Computed values

Cu2GaVS4 [I-4, No. 82] was studied in DFT-r2SCAN (remark: doubtful), where its harmonic average of the effective mass of holes over crystal directions equals 1.130 mₑ.
KRb5Au2Br4 [C2/m, No. 12] was studied in DFT-r2SCAN (remark: doubtful), where its electron effective mass m* equals 0.78 mₑ.
Ga5Al3As8 [R3m] (R3m order with 38% unlike pairs) was studied in WC (remark: doubtful: it includes the strain energy of another functional's geometry), where its formation enthalpy equals -0.4 eV/atom.
Within SevenNet-l3i5 (machine-learned potential), CoSnTe [P21/c, No. 14] is found to have an isotropic shear modulus μ (Hill approximation) of 30.25 GPa, a VRH Young's modulus of 80.88 GPa, a Poisson's ratio (Hill) of 0.337, a vL (polycrystal) of 3.890 km/s, a speed of sound (shear waves, polycrystal) of 1.929 km/s and a Debye temperature from elastic constants of 234.4 K.
Na5AgAs2 [R-3m] was studied in DFT-PBEsol, where its harmonic average of the effective mass of holes over crystal directions equals 0.449 mₑ, its isotropic shear modulus μ (Hill approximation) equals 10.86 GPa, its VRH Young's modulus equals 28.79 GPa, its single-crystal elastic constant C11 equals 48.31 GPa and its single-crystal elastic constant C12 equals 25.16 GPa.
Ta2MoAl7Co [Cm, No. 8] was studied in PET-OMat-S (machine-learned potential), where its isotropic shear modulus μ (Hill approximation) equals 73.73 GPa, its VRH Young's modulus equals 187.8 GPa, its Poisson's ratio (Hill) equals 0.274, its vL (polycrystal) equals 5.838 km/s, its speed of sound (shear waves, polycrystal) equals 3.259 km/s and its Debye temperature from elastic constants equals 434.7 K.
Mg3HfAu4 [P4/mmm, No. 123] was studied in DFT-r2SCAN, where its K0 equals 98 GPa.
Ta5W4Ni [P4/mmm, No. 123] was studied in PET-OMat-S (machine-learned potential), where its single-crystal elastic constant C44 equals 60.05 GPa, its Poisson's ratio (Hill) equals 0.368, its vL (polycrystal) equals 4.298 km/s, its speed of sound (shear waves, polycrystal) equals 1.962 km/s and its Debye temperature from elastic constants equals 258.0 K.
Within SevenNet-0 (machine-learned potential), NiCu4Al2 [R-3m, No. 166] is found to have a lowest ω_opt(Γ) (< 0 if imaginary) of 54.34 cm⁻¹.
chalcopyrite AuInS2 was studied in PET-OMat-S (machine-learned potential), where its formation enthalpy equals -0.3 eV/atom.
Sr3SiSe [Imma, No. 74] was studied in vdW-DF-C09, where its formation enthalpy equals -1.0 eV/atom.
TaVO5 [Pmc21, No. 26] (+3% biaxial strain in the (001) plane) was studied in DFT-PBEsol (remark: doubtful), where its harmonic average of the effective mass of holes over crystal directions equals 5.556 mₑ.
Within PET-OMat-S (machine-learned potential), Ag2HgSnSe2Te2 [C2, No. 5] is found to have an atomic volume of 32 Å³/atom.
Within DFT-r2SCAN, Au3AgIn3Sn2 [C2221, No. 20] is found to have a D(E) averaged from about 0.4 eV below to about 0.4 eV above EF of 0.350 states/eV per atom.
CrFe2Cu [I4/mmm, No. 139] was studied in DFT-PBEsol (remark: doubtful; without LO-TO splitting), where its highest Γ-point phonon frequency equals 295 cm⁻¹.
Within r2SCAN+D3(BJ), Ga4Al2As3P3 [P3m1] is found to have an atomic volume of 21 Å³/atom.
Within rVV10, C14H14Cl2N2OHg [P-1, No. 2] is found to have a computed minimum direct energy gap of 1.915 eV.
Within PBEsol+D3, carbon dioxide [P42/mnm, No. 136] is found to have a lowest ω_opt(Γ) (< 0 if imaginary) of 120.5 cm⁻¹.
MoPt4 [I4/m, No. 87] (-1.2% biaxial strain in the (001) plane) was studied in DFT-r2SCAN, where its atomic volume equals 15 Å³/atom.
Within DFT-r2SCAN, Nb2W5 [R-3m, No. 166] is found to have a unit-cell edge length a of 4.526 angstrom, a c of 19.47 angstrom, a crystallographic density Dx of 15.94 g/cm³, an average nearest-neighbor distance of 2.744 angstrom, a smallest first-neighbour distance of niobium of 2.774 angstrom and a distance from Nb to its farthest first-shell neighbor of 2.827 angstrom.
Y2Cu2Te [P-6m2, No. 187] was studied in PET-OMat-S (machine-learned potential), where its isotropic shear modulus μ (Hill approximation) equals 22.62 GPa, its VRH Young's modulus equals 61.13 GPa, its single-crystal elastic constant C11 equals 96.23 GPa, its single-crystal elastic constant C12 equals 58.00 GPa, its single-crystal elastic constant C13 equals 50.39 GPa and its single-crystal elastic constant C33 equals 106.3 GPa.
Within DFT-HSE06, α2-trititanium aluminide (-0.5% biaxial strain in the (11-20) plane) is found to have an atomic volume of 16 Å³/atom. When unstrained Ti3Al (P63/mmc) is measured, the volume is 16.72 Å³/atom (300 K, diffraction).
CdLa2MnO6 [R-3, No. 148] was studied in optPBE-vdW, where its atomic volume equals 13 Å³/atom.
Within DFT-PBEsol, Al7N2P2Sb3 [R3m, No. 160] is found to have a formation enthalpy of -0.2 eV/atom.
Within TPSS, Fe7Ge [I4/mmm, No. 139] is found to have a net magnetization of 2.0 μB/atom.
phenanthrene (C14H10) was studied in r2SCAN+D3(BJ) (remark: doubtful: two programs disagree under rVV10), where its unit-cell edge length a equals 8.352 angstrom. Experimentally, it has a = 8.458, b = 6.164, c = 9.482 Å (synchrotron powder X-ray diffraction, on the paper's own axes).
Within SevenNet-0 (machine-learned potential), La2RhCuGe4 [Amm2] is found to have a K0 of 90 GPa.
Within DFT-PBEsol, WMoCo [P3m1, No. 156] is found to have a formation enthalpy of 0.3 eV/atom.
Sc2MnRuCo4C2 [I4/mmm, No. 139] was studied in DFT-PBEsol, where its formation enthalpy equals -0.3 eV/atom.
Within DFT-r2SCAN, TiMn2Fe5 [I4/mmm, No. 139] (at 5 GPa) (remark: doubtful: it relaxed to a cell whose proportions differ from the given one's by over 8%) is found to have a D(E) averaged from about 0.2 eV below to about 0.2 eV above EF of 0.756 states/eV per atom, a spin polarization ratio near the Fermi energy of -38.72 %, a largest on-site spin moment of 3.493 μB and an orbital moment m_orb of the most strongly magnetic element of 0.047 μB.
Rh4CoSi2 [R-3m] was studied in DFT-PBEsol (remark: without LO-TO splitting), where its highest Γ-point phonon frequency equals 331 cm⁻¹.
Within DFT-r2SCAN, CdMn2SSe2 [Imm2] (remark: not the ground state) is found to have an electron effective mass m* of 0.11 mₑ.